Simulation summary

At the DFT-PBE level, ordered Cd0.5Hg0.5S (P3m1, #156) shows a unit-cell edge length a of 4.219 angstrom, a cell parameter along the c axis of 6.866 angstrom, a density of 5.916 g cm⁻³ and a mean nearest-neighbour (NN) spacing of 2.576 angstrom.
At the DFT-PBEsol level, NiRuSi4 (P4/mmm, #123) shows an ab-plane ρ × λ of 11.19 10⁻¹⁶ Ω m², a ρλ along the c-axis of 19.22 10⁻¹⁶ Ω m², a VRH Poisson's ratio of 0.374, an aggregate compressional wave velocity V_P of 6.534 km s⁻¹, a transverse acoustic velocity v_T in polycrystalline form of 2.927 km s⁻¹ and a Debye temperature from elastic wave velocities of 409.1 K.
According to DFT-PBE, Cd3S2Te (C2/m) has a density of electronic states g(E) within roughly 0.4 eV on either side of the Fermi level of 0.140 states/eV per atom.
At the DFT-PBE level, In3BiO6 (R3, #146) (+3% axial strain in the [11-20] direction) shows a V/N of 14 A^3/atom.
According to rev-vdW-DF2, Co3Mn3AsSbP (P-6, #174) has a DOS at the Fermi level of 0.579 states/eV per atom, a spin polarization near the Fermi level of -61.59 % and a maximum spin magnetic moment on a single atom of 2.921 μB.
According to PW91, CuAlO2 (Pna21) (remark: doubtful) has a harmonic mean of the directional hole effective masses of 5.760 m_0. When CuAlO2 (delafossite 3R, R-3m) is measured, the hole mass is 0.9 m_e (single crystal, in the basal plane, 300 K, ARPES).
At the DFT-PBE level, CoNiSi4 (I41/amd) (-1.6% uniaxial strain along [110]) shows a mean transverse strain ε_trans of 0.498 %.
According to DFT-PBE, Sn (elemental tin) (Fm-3m, #225) has a density of 7.006 g cm⁻³, a mean nearest-neighbour (NN) spacing of 3.414 angstrom, a unit-cell edge length a of 4.828 angstrom and a minimum pair distance r_min around Sn sites of 3.414 angstrom. In the lab, Sn (white tin, I41/amd) shows a density of 7.3 g/cm³ (293 K).
At the MACE-MPA-0 (machine-learned potential) level, Au3Ag3Sn2 (Pmm2) shows a bulk modulus K of 76 GPa.
According to AM05, ordered Cd0.25Mg0.5Zn0.25O (Amm2, #38) (+2.4% equibiaxial strain in (001)) has a calculated electronic band gap of 1.5 eV.
At the PW91 level, Si (I-43m) shows a calculated minimum direct energy gap of 1.556 eV. In the lab, Si (crystalline silicon, Fd-3m) shows a smallest direct gap of 3.35 eV (E0' transition).
According to PBE+D4, Ga2NP (P3m1, #156) (-1.5% equibiaxial strain in (0001)) has a density of electronic states g(E) within roughly 0.2 eV on either side of the Fermi level of 0.088 states/eV per atom, a strain energy per atom of 5.261 meV per atom and a mean in-plane stress (negative in compression) of -3.630 GPa.
According to WC, ordered In0.75Ga0.25N (R3m, #160) has an E_form of -0.2 eV/atom.
At the DFT-PBEsol level, FeMoPBi (P3m1, #156) shows a V/N of 16 A^3/atom.
At the r2SCAN+D3(BJ) level, RbCl (rubidium chloride) (Fm-3m, #225) (cell parameters taken from KCl) shows a Hill shear modulus of 10.01 GPa, a polycrystalline Young's modulus (Hill) of 27.66 GPa, an elastic stiffness c11 of 98.40 GPa, an elastic stiffness c12 of 9.40 GPa and an elastic stiffness c44 of 0.99 GPa. When unstrained RbCl (NaCl structure, Fm-3m) is measured, the Young's modulus is 19.73 GPa (polycrystal, 298 K, Voigt-Reuss-Hill average of single-crystal constants, from single-crystal elastic constants). When unstrained RbCl (cubic, Fm-3m) is measured, the shear modulus is 7.5 GPa (293 K, polycrystal average from single-crystal data).
At the PET-OMat-S (machine-learned potential) level, Ag2Y (Fd-3m) shows a V/N of 22 A^3/atom.
At the DFT-PBEsol level, ordered In0.8Ga0.2P (Imm2, #44) (+3% axial strain in the [001] direction) shows a V/N of 24 A^3/atom.
At the DFT-PBEsol level, Ti2WTaN4 (P3m1, #156) (+1.6% axial strain in the [0001] direction) shows a density of electronic states g(E) within roughly 0.4 eV on either side of the Fermi level of 0.401 states/eV per atom, a strain energy per atom of 4.601 meV per atom and an axial stress under uniaxial loading (tensile positive) of 9.917 GPa.
At the WC level, ordered InBr0.25Cl0.25I0.5 (Cm, #8) shows a V/N of 32 A^3/atom.
According to HSE06@PBE, GaAl3As4 (Pm) (+2.25% shear strain between [001] and [100]) has a calculated electronic band gap of 1.7 eV. When unstrained Ga0.25Al0.75As (alloy, F-43m) is measured, the band gap is 2.0 eV (300 K, indirect, Schottky barrier photoresponse).
At the PET-OMat-S (machine-learned potential) level, PbGa2 (Fd-3m, #227) shows a V/N of 24 A^3/atom.
According to DFT-PBE, VSi (Cmmm, #65) (remark: without LO-TO splitting) has a maximum zone-center phonon frequency (no LO-TO splitting) of 418 cm⁻¹.
At the DFT-PBEsol level, Zr4Ru2N (Fd-3m) (at 16 GPa) shows a V/N of 15 A^3/atom.
At the DFT-PBEsol level, Ru3MoZr2Si3 (Amm2, #38) shows a density of electronic states g(E) within roughly 0.2 eV on either side of the Fermi level of 0.576 states/eV per atom.
At the DFT-PBEsol level, CoZnOS (P3m1) (+2.4% biaxial strain in the (0001) plane, other dimensions held) shows a density of electronic states g(E) within roughly 0.2 eV on either side of the Fermi level of 0.656 states/eV per atom, a Fermi-surface average of v_F of 1.222 10⁵ m/s, a spin polarization near the Fermi level of -93.03 %, a maximum spin magnetic moment on a single atom of 2.455 μB, a strain energy per atom of 9.678 meV per atom and a mean in-plane stress (negative in compression) of 4.377 GPa.
According to PET-OMat-S (machine-learned potential), Co3FeS8 (R-3, #148) has an E_form of -0.4 eV/atom.
At the DFT-PBE level, GaIn5P6 (P31m, #157) shows a harmonic mean of the directional hole effective masses of 0.142 m_0, a Hill shear modulus of 33.22 GPa, a polycrystalline Young's modulus (Hill) of 84.50 GPa, an elastic stiffness c11 of 109.5 GPa and an elastic stiffness c12 of 42.95 GPa.
At the DFT-PBE level, Ga2MgGeN4 (I-4, #82) ((001) plane strained biaxially by +1.5%, remaining dimensions unchanged) shows a calculated minimum direct energy gap of 1.806 eV.
At the DFT-PBE level, M-yttrium orthotantalate shows a relative energy E_rel (reference: P-4m2 structure) of -230.3 meV per atom.
At the EAM (force field) level, Al3Co (R-3m, #166) (remark: doubtful: it relaxed to a cell whose proportions differ from the given one's by over 8%) shows a bulk modulus K of 86 GPa.
At the PBE+D3(BJ) level, Ga2SeTe2 (R-3m, #166) shows a V/N of 24 A^3/atom.
According to SCAN, Li4SnSiP4 (Amm2) (at 12 GPa) has a calculated electronic band gap of 0.0 eV.